DFT results

* Ru2NbTa in P4mm, under 2 GPa pressure: PET-MAD-S 1.6 (machine-learned potential) average volume per atom 16 Å3/atom
* Cs2SnI6 in Fm-3m: GGA-PBE average volume per atom 49 Å3/atom; vs measured: volume = 43.67 Å³/atom (293 K, diffraction)
* MoSTe in R3m: LDA average volume per atom 20 Å3/atom
* Rb2Ge2Cl3Br3 in P-4m2: GGA-PBEsol average volume per atom 30 Å3/atom
* wurtzite gallium mononitride in P6_3mc, under 8 GPa pressure: PW91 average volume per atom 12 Å3/atom; vs measured: GaN (P63mc) at ambient pressure: volume = 11.52 Å³/atom (diffraction)
* hafnium(IV) silicate in F-43m: MACE-MPA-0 (machine-learned potential) average volume per atom 23 Å3/atom; vs measured: HfSiO4 (I41/amd): volume = 10.73 Å³/atom (diffraction)
* PdNi in P-3m1: LAK average volume per atom 14 Å3/atom
* Pt8Ni5Fe3 in Amm2: PET-OMat-S (machine-learned potential) average volume per atom 13 Å3/atom
* titanium(III) oxide chloride in Pmmn, under biaxial strain of +1.5% in the (001) plane: rVV10 average volume per atom 17 Å3/atom; vs measured: unstrained TiOCl (Pmmn): volume = 17.14 Å³/atom (diffraction)
* magnesium monoxide in Fm-3m: RPBE average volume per atom 10 Å3/atom; vs measured: volume = 9.33 Å³/atom (298 K, diffraction)
* Al2Ga3Sb5 in C2: MACE-MPA-0 (machine-learned potential) average volume per atom 30 Å3/atom
* alpha-quartz silicon(IV) oxide in P3_121, under biaxial strain of -0.5% in the (0001) plane: Vashishta (force field) average volume per atom 12 Å3/atom; vs measured: unstrained SiO2 (P3221): volume = 12.55 Å³/atom (diffraction)
* WMo in Cmmm, -3.6% biaxial strain in the (001) plane: GGA-PBE average volume per atom 15 Å3/atom
* AlCu2Ni in P2/m: GGA-PBEsol average volume per atom 12 Å3/atom
* Al3Zr3C5 in P6_3/mmc, -1% uniaxial deformation along [1-100]: GGA-PBE average volume per atom 12 Å3/atom
* TaAlN2O in C2/m, under biaxial strain of +1.6% in the (001) plane: GGA-PBEsol average volume per atom 12 Å3/atom